DFT results

ordered In0.5Ga0.5Se (space group P4/mmm, No. 123), +4.5% biaxial strain in the (001) plane by DFT-PBEsol → theoretical VBM–CBM gap 0.00 eV
ordered AlP0.5As0.5 (space group R3m, No. 160), +3% biaxial strain in the (0001) plane by HSE06@PBE → theoretical VBM–CBM gap 1.99 eV
La2ScAlO6 (space group R-3, No. 148), on the lattice of Y2ScAlO6 by HSE03 → theoretical VBM–CBM gap 5.97 eV
HfSSe (space group C2/m), +1.5% shear strain between [010] and [001] by HSE06@PBE → theoretical VBM–CBM gap 1.15 eV
BaSrHf2O6 (space group Amm2, No. 38) by HSE06@PBE → theoretical VBM–CBM gap 5.39 eV
Au2BiInO4 (space group P-3m1, No. 164) by hybrid DFT (HSE06) → theoretical VBM–CBM gap 1.45 eV
HfC (space group P63mc, No. 186) by HSE06@PBE → theoretical VBM–CBM gap 1.56 eV
PbSnO3 (space group Amm2, No. 38), +0.75% biaxial strain in the (010) plane by hybrid DFT (HSE06) → theoretical VBM–CBM gap 2.21 eV [lab value: unstrained PbSnO3 (Fd-3m): band gap = 2.8 eV (powder, UV-vis diffuse reflectance)]
InGa7PAs7 (space group Cm, No. 8) by hybrid DFT (HSE06) → theoretical VBM–CBM gap 0.91 eV
LiCaTiH6 (space group F-43m, No. 216), on the lattice of LiSrTiH6 by DFT (LDA) → theoretical VBM–CBM gap 0.00 eV
TiTaN2 (space group P4/mmm, No. 123), +1% biaxial strain in the (001) plane by DFT-PBEsol → theoretical VBM–CBM gap 0.00 eV
K2ScTa2O8 (space group P4/mmm, No. 123) by DFT (r2SCAN) → theoretical VBM–CBM gap 0.00 eV
GeBiSbTe4 (space group R3m, No. 160), -1% biaxial strain in the (0001) plane by hybrid DFT (HSE06) → theoretical VBM–CBM gap 0.39 eV [lab value: unstrained GeBiSbTe4 (trigonal, R-3m): band gap = 0.2 eV]
KTiZr2O6 (space group P4/mmm) by DFT-PBEsol → theoretical VBM–CBM gap 0.00 eV
ordered In0.5Al0.5N (space group P3m1, No. 156) by DFT-PBE → theoretical VBM–CBM gap 0.71 eV [lab value: In0.5Al0.5N (alloy, wurtzite, P63mc): optical gap = 2.56 eV (film, sputtered on sapphire, degenerate n-type 10^20-10^21 cm-3, Burstein-Moss shifted)]
GeSc2Sb2Te7 (space group P-3m1, No. 164) by DFT-PBEsol → theoretical VBM–CBM gap 0.00 eV
KLiNb2O6 (space group R3m, No. 160), R3m order with 70% unlike pairs by DFT-PBE → theoretical VBM–CBM gap 1.02 eV
CdHgS2 (space group Pmm2), -3% biaxial strain in the (100) plane by PBE0@PBE → theoretical VBM–CBM gap 1.67 eV
La2PbSnO6 (space group R-3) by PBE+U → theoretical VBM–CBM gap 2.58 eV
InAlO3 (space group R32, No. 155) by HSE06@PBE → theoretical VBM–CBM gap 4.19 eV
Sn2AlTaO6 (space group P4/mmm, No. 123) by DFT-PBEsol → theoretical VBM–CBM gap 1.05 eV
ZrSnSSe3, 2D sheet by hybrid DFT (HSE06) (remark: doubtful: the step to a band edge, which was taken from another method's bands, may not hold here) → theoretical VBM–CBM gap 0.18 eV
Cs2Pb2Cl3Br3 (space group Pmmm, No. 47) by PBE+SOC → theoretical VBM–CBM gap 0.60 eV [lab value: CsPbBr1.5Cl1.5 (alloy, Pnma): band gap = 2.6 eV (diffuse reflectance)]
WSSe (space group P-3m1, No. 164) by GW (G₀W₀@PBE) (remark: doubtful) → theoretical VBM–CBM gap 1.20 eV [lab value: WSSe (P3m1): optical gap = 1.89 eV (film, 1 layer, 4 K, reflectance contrast and photoluminescence)]
CdSnO3 (space group Pca21, No. 29) by DFT-PBEsol → theoretical VBM–CBM gap 0.00 eV [lab value: CdSnO3 (Pnma): optical gap = 3.0 eV (at an unstated temperature)]
BaLa2TiO6 (space group R32), at 2 GPa by DFT-PBE → theoretical VBM–CBM gap 2.28 eV
InTe, 2D sheet by DFT (r2SCAN) → theoretical VBM–CBM gap 1.87 eV
Zn5C2Te (space group P-62m, No. 189), -3% biaxial strain in the (0001) plane by HSE03 → theoretical VBM–CBM gap 0.51 eV
LiPtF6 (space group R-3, No. 148), +1% uniaxial strain along [0001], other dimensions held by AM05 → theoretical VBM–CBM gap 0.00 eV
K4PtPdC4 (space group P-3m1, No. 164) by HSE06@PBE → theoretical VBM–CBM gap 2.09 eV
pyrite-type MgF2, at 10 GPa by GW (G₀W₀@PBEsol) → theoretical VBM–CBM gap 11.90 eV [lab value: MgF2 (P42/mnm) at ambient pressure: band gap = 12.0 eV]
zinc-blende CdTe (space group F-43m), -3% biaxial strain in the (001) plane, other dimensions held by PBE0 → theoretical VBM–CBM gap 2.24 eV [lab value: unstrained CdTe (zincblende, F-43m): band gap = 1.43 eV (298 K)]